DFT results

- AlPO4 [C2], temperature: 1200: PET-MAD, by classical dynamics at 300 K αL(300 K) from MD with a universal MLIP -2.3 10⁻⁶/K
- olivine-type Li₂ZnI₄: r2SCAN+rVV10 volume 31 Å³ per atom; vs measured: volume 31.79 Å³/atom (diffraction)
- Mn₂Ag₁₅O₃ [P-3m1]: DFT (r2SCAN) formation enthalpy -0.5 eV/atom
- V₃O₄ [I4₁md]: r2SCAN+U magnetic energy difference ΔE = E_other − EFM (lowest-energy other order) -68.4 meV per magnetic atom
- (H₂O₂)(Br₂) [P2₁/c]: r2SCAN+rVV10 volume 16 Å³ per atom
- InMoI₂Br₄ [Pmma]: r2SCAN+U+rVV10 density 4.81 g/cc
- Hf₉Nb₃Re₂ [P6₃/mmc]: DFT (r2SCAN) density 13.00 g/cc, formation energy with respect to competing phases 58 meV/atom, E_coh 6.63 eV/atom, D(EF) 0.97 per eV per atom
- Na2Mn5F12 [P1]: DFT (r2SCAN) volume 14 Å³ per atom
- BaCuMn₂O₆ [C2/m]: DFT (PBE) calculated band-gap energy 0.8 eV
- CsTlY₂Te₄ [R-3m]: r2SCAN+rVV10 formation enthalpy -1.5 eV/atom
- TlWSe₂Br [Pca2₁]: r2SCAN+rVV10 volume 25 Å³ per atom
- KPt₃PbS₂ [R-3m]: DFT (PBEsol) magnetic moment 0.0 μB/atom
- AlTaO4 [F-43m]: DFT (r2SCAN) formation enthalpy -3.1 eV/atom
- AgC [P-6m2]: hybrid DFT (HSE06) calculated Eg (direct) 3.05 eV
- MnFeF₈ [Imm2]: r2SCAN+U density 3.76 g/cc
- Pd₅Br₂Cl₈ [C2/m]: r2SCAN+rVV10 density 4.59 g/cc, formation energy with respect to competing phases 41 meV/atom, E_coh 2.99 eV/atom
- Ag(IO₃)₂ [P2₁]: r2SCAN+rVV10 volume 15 Å³ per atom
- Sr₂FeO₃ [Immm]: r2SCAN+U formation enthalpy -2.6 eV/atom
- Hg3AsSe4I [P63mc]: r2SCAN+D4 magnetic moment 0.0 μB/atom
- InGeTe₃ [P-31m]: r2SCAN+rVV10 energy release (−ΔE) on reactive uptake of O₂ 5.46 eV per molecule, gravimetric O₂ uptake in the first step 5.6 %
- Na₂CrO₃ [Cmcm]: r2SCAN+U maximum atomic magnetic moment μ_max 1.41 μ_B, spontaneous magnetization 0.00 T, magnetic energy difference ΔE = E_other − EFM (lowest-energy other order) -96.4 meV per magnetic atom
- Sr₂CoInO₅ [Ima2]: DFT (r2SCAN) formation enthalpy -2.2 eV/atom
- LiFeNbO₄ [Cm]: r2SCAN+U magnetic energy difference ΔE = E_other − EFM (lowest-energy other order) -34.6 meV per magnetic atom
- ZrBr [P3m1]: r2SCAN+rVV10 formation enthalpy -1.1 eV/atom
- Zr₆Fe₁₄Co₈Zn [R3m]: DFT (r2SCAN) formation enthalpy -0.2 eV/atom
- BaHfCl6 [P42/m]: hybrid DFT (HSE06) calculated band-gap energy 5.3 eV
- alpha-GaAsO₄: hybrid DFT (HSE06) calculated Eg (direct) 5.54 eV, density 4.03 g/cc, formation energy with respect to competing phases -87 meV/atom; vs measured: density 4.2 g/cm³ (hexagonal)
- Ho2ScInO6 [C2/m]: optB86b-vdW formation enthalpy -3.2 eV/atom
- Gd₂Pt₁₂B₅ [P1]: DFT (r2SCAN) density 16.09 g/cc, formation energy with respect to competing phases 29 meV/atom, E_coh 6.26 eV/atom, D(EF) 0.30 per eV per atom
- LiPb2NbO5 [P4mm]: vdW-DF-cx formation enthalpy -2.0 eV/atom
- paraelectric Sn2P2Se6 [P21/c]: HSE06+D3 volume 24 Å³ per atom; vs measured: volume 25.25 Å³/atom (diffraction)
- Pb(BF₄)₂ [C2/m]: hybrid DFT (HSE06) magnetic moment 0.0 μB/atom